Calculated properties

Crystal & Space group & System & Method & Theoretical band gap [eV] & experiment \\
\hline
WGeSi & Cm & +3% uniaxial strain along [010] & LDA & 0.00 & - \\
cubic double perovskite Ba$_{2}$BiTaO$_{6}$ & - & - & HSE06+D3(BJ)-ATM & 3.67 & Ba2BiTaO6 (R-3): band gap = 3.2 eV (film, 40 nm, optical absorption) \\
Al3 Ga1 O6 & No. 146 & at 8 GPa & GW (G0W0 from PBE) & 7.79 & Al3 Ga1 O6 (alloy, R-3c): band gap = 7.88 eV (film, XPS energy-loss onset) \\
Li2ZrMoO6 & R3 & - & HSE06@PBE & 4.46 & - \\